First-principles data

| compound | symmetry | case | method | remark | result | measured |
|---|---|---|---|---|---|---|
| Hf3ZrS8 | C2/m | +1.6% uniaxial strain along [001] | PBE+D3(BJ) | - | elastic strain energy 2.174 meV/atom; axial stress under uniaxial loading (tensile positive) 2.119 GPa | - |
| stishovite (O2Si) | P4_2/mnm, tetragonal | - | WC | - | mean atomic volume 8 Å3/atom | volume 7.75 Å³/atom (diffraction) |
| AlAuO2 | P4/mmm, tetragonal | - | DFT (r2SCAN) | doubtful | DOS near EF (about ±0.2 eV) 0.237 states/eV per atom | - |
| AlAs6B5 | Pm, monoclinic | - | rev-vdW-DF2 | - | cell parameter a 6.112 angstrom; b-axis lattice constant 3.491 angstrom; lattice parameter c 8.634 angstrom; density ρ 4.782 g/cm³; ⟨dNN⟩ 2.108 angstrom; angle between the a and c axes of the conventional cell 90.35 deg | - |
| HfNbO4 | I4_1/a, tetragonal | - | SevenNet-0 (machine-learned potential) | - | energy difference ΔE with respect to the R-3m phase -18.42 meV/atom | - |
| ScTaGe4 | F222 | - | DFT (r2SCAN) | - | DOS near EF (about ±0.2 eV) 0.325 states/eV per atom | - |
| O4SnZr | P2_1, monoclinic | - | DFT (PBE) | - | Zr-site bond length averaged over the 4 nearest neighbours 1.956 angstrom | - |
| PbSnSTe | Amm2 | - | MS2 | - | direction-averaged hole mass mh (harmonic mean) 0.168 mₑ | - |
| GdO6RhSr3 | R-3c, rhombohedral | - | PBE+U | - | mean atomic volume 15 Å3/atom | - |
| O6Pb2SnTi | P4/mmm, tetragonal | - | PBE+rVV10L+U | - | CBM effective mass 0.30 mₑ | - |
| Ba2O6TiZr | Fm-3m, cubic | uniaxially strained by +2% along [001] | DFT (LDA) | - | elastic strain energy 4.371 meV/atom; axial stress under uniaxial loading (tensile positive) 5.441 GPa | - |
| AlGaN4Sc2 | P4/mmm, tetragonal | - | PET-OMat-S+D3(BJ) (machine-learned potential) | - | Hill shear modulus 155.1 GPa; VRH-averaged elastic modulus E 373.2 GPa; stiffness matrix element C11 453.8 GPa; stiffness matrix element C12 70.27 GPa; stiffness matrix element C13 118.7 GPa; stiffness matrix element C33 363.6 GPa | - |
| ZrTiSn2S8 | - | sheet, +3% biaxial strain in its plane | DFT (PBE) | - | elastic strain energy 15.24 meV/atom; avg. in-plane σ2D (tension > 0) 2.158 N/m | - |
| F4FeMg | Cmmm, orthorhombic | - | PET-OMat-S (machine-learned potential) | - | lowest zone-centre optic mode frequency (negative when imaginary) 63.07 1/cm | - |
| BiFeO3 | P4mm, tetragonal | - | PW91 | - | calculated E_gap 0.6 eV | - |
| TaWCo6 | P4/mmm | - | EAM (force field) | - | mean atomic volume 12 Å3/atom | - |
| BrCo2N | P-4m2, tetragonal | - | DFT (PBEsol) | - | mean atomic volume 14 Å3/atom | - |
| AlGaIn2P4 | P3m1, trigonal | - | PBE+D3(BJ) | doubtful: it includes the strain energy of another functional's geometry | ΔHf -0.3 eV per atom | - |
| N2TiZr | P4/mmm, tetragonal | -2.4% isotropic strain within the (001) plane | PET-OMAD-S (machine-learned potential) | - | elastic strain energy 26.41 meV/atom; mean biaxial stress (tension positive) -17.53 GPa | - |
| Pt4S7Se | - | 2D form, +0.5% equibiaxial in-plane strain | GFN1-xTB (tight binding) | - | CBM effective mass 0.78 mₑ | - |
| cuprite-type Ag2O | - | - | HSE06+D3(BJ) | - | calculated Eg (direct) 1.176 eV | band gap 1.2 eV (approximate value) |
| ζ-C3Nb4 | - | - | PBE+D3(BJ) | - | DOS near EF (about ±0.2 eV) 0.388 states/eV per atom | - |
| rutile O2Ti | - | - | DFT (r2SCAN) | - | lowest zone-centre optic mode frequency (negative when imaginary) 77.78 1/cm | - |
| K3O8Ta | I-42m, tetragonal | +1.6% isotropic strain within the (001) plane | SCAN | - | CBM effective mass 1.49 mₑ | - |
| Ga3InS4 | P3m1, trigonal | - | hybrid DFT (HSE06) | - | calculated Eg (direct) 2.201 eV | - |
| Ge6Si5Sn | P-4m2, tetragonal | under +2.25% shear between [110] and [001] | GFN1-xTB (tight binding) | doubtful: the gap is so narrow that the bands may be inverted | CBM effective mass 0.36 mₑ | - |
| AlGa2LuO6 | R3, rhombohedral | - | DFT (PBEsol) | without LO-TO splitting | top zone-centre optical mode 681 1/cm | - |
| Lu2O3 | R-3, rhombohedral | - | DFT (PBE) | doubtful | cell parameter a 5.727 angstrom; lattice parameter c 15.62 angstrom; Lu-site bond length averaged over the 6 nearest neighbours 2.262 angstrom | - |
| CCaSeZr | P3m1, trigonal | - | vdW-DF | - | ΔHf -0.7 eV per atom | - |
| Ba2O6SnTi | Fm-3m, cubic | under 3 GPa | r²SCAN+SOC | - | Hill shear modulus 113.3 GPa; VRH-averaged elastic modulus E 281.7 GPa; stiffness matrix element C11 322.7 GPa; stiffness matrix element C12 112.7 GPa; stiffness matrix element C44 119.2 GPa | - |
| MgZnO2 | Fmm2 | - | MACE-MPA-0 (machine-learned potential) | - | mean atomic volume 12 Å3/atom | - |
| Ga4La2NiPd | Amm2, orthorhombic | uniaxially strained by -1% along [010] | PET-OMat-S (machine-learned potential) | - | mean atomic volume 21 Å3/atom | - |